First-principles data

Sr2AgBi (space group P4/mmm), started as P4/mmm (form 2)
functional: HSE12s
computed band gap: 0.00 eV

NbIrGa$_{5}$ (space group P4/mmm)
functional: DFT-PBEsol
density of states within about 0.2 eV of the Fermi level: 0.481 states/eV per atom

Hf$_{6}$RuRh (space group I4/mmm)
functional: DFT-HSE06
bulk modulus: 136 GPa

BeCu$_{3}$S$_{4}$ (space group P$\bar{4}$3m)
functional: DFT-PBEsol
bulk modulus: 97 GPa

Cd$_{5}$ZnS$_{2}$Te$_{4}$ (space group Cm)
functional: Stillinger-Weber (force field)
volume: 29.7 Å³ per atom

InB$_{3}$N$_{4}$ (space group Cm)
functional: HLE17
mean electron mass: 0.41 electron masses

Y$_{2}$CoAgO$_{6}$ (space group R$\bar{3}$)
functional: DFT-r2SCAN
energy of formation: -2.25 eV per atom

Li$_{2}$GeTe$_{3}$ (space group Cm), Cm configuration
functional: WC
remark: doubtful: it includes the strain energy of another functional's geometry
energy relative to the Imm2 order: 5.032 meV/atom

Ga$_{7}$AlSe$_{5}$S$_{3}$ (space group P3m1)
functional: HSE06+D3
computed smallest direct gap: 2.283 eV

Sn3ZrSSe7 (space group Cm)
functional: r²SCAN+rVV10
bulk modulus: 32 GPa

δ-NbN, at the lattice parameters of HfN
functional: DFT-HSE06
mean Fermi velocity: 9.287 10⁵ m/s
shear modulus (Hill average): 106.6 GPa
Young's modulus (Hill average): 275.7 GPa
elastic constant C11: 446.3 GPa
elastic constant C12: 110.6 GPa
elastic constant C44: 77.97 GPa
experiment: unstrained NbN (Fm-3m): shear modulus 165 GPa (Voigt average of elastic constants measured by neutron scattering), Young's modulus 400 GPa (sound velocity), C11 608 GPa (295 K, neutron scattering), C12 134 GPa (295 K, neutron scattering), C44 117 GPa (295 K, neutron scattering)

Cu$_{7}$Au (space group P$\bar{6}$m2)
functional: DFT-PBEsol
volume: 12.2 Å³ per atom

CoRhNi$_{4}$Zn$_{2}$C$_{2}$ (space group I4/mmm)
functional: DFT-PBEsol
bulk modulus: 230 GPa

TiAl3-type Pd3In (space group I4/mmm), -1% biaxial strain in the (001) plane
functional: MS-B86bl
volume: 15.8 Å³ per atom

Au$_{2}$PSe (space group R$\bar{3}$m)
functional: DFT-HSE06
computed band gap: 0.00 eV

Pb2SnS3 (space group Immm), started as Immm
functional: DFT-HSE06
volume: 26.1 Å³ per atom

Ag9Al5Zn (space group R3)
functional: DFT-HSE06
computed band gap: 0.00 eV

YGa$_{3}$ (space group Pm$\bar{3}$m)
functional: PET-MAD-S 1.6 (machine-learned potential)
remark: without LO-TO splitting
top optical phonon: 195 cm⁻¹

In2Se5 (space group Cc), -3% uniaxial strain along [100], other dimensions held
functional: HLE16
computed smallest direct gap: 1.775 eV

TiGe (space group Cmmm)
functional: DFT-HSE06
lowest optical phonon at the zone centre (negative if imaginary): 108.5 cm⁻¹

Co$_{2}$NiIn$_{2}$ (space group R3m)
functional: DFT-PBEsol
computed band gap: 0.00 eV

Sr$_{2}$Pd$_{3}$CuBi$_{4}$ (space group P$\bar{4}$m2)
functional: HISS
density of states within about 0.2 eV of the Fermi level: 0.377 states/eV per atom

Ag$_{4}$Cu$_{3}$Al (space group I4/mmm)
functional: OFR2
volume: 14.5 Å³ per atom

Sc2AsSb (space group R-3m), +0.75% biaxial strain in the (10-10) plane
functional: mBEEF
computed band gap: 0.00 eV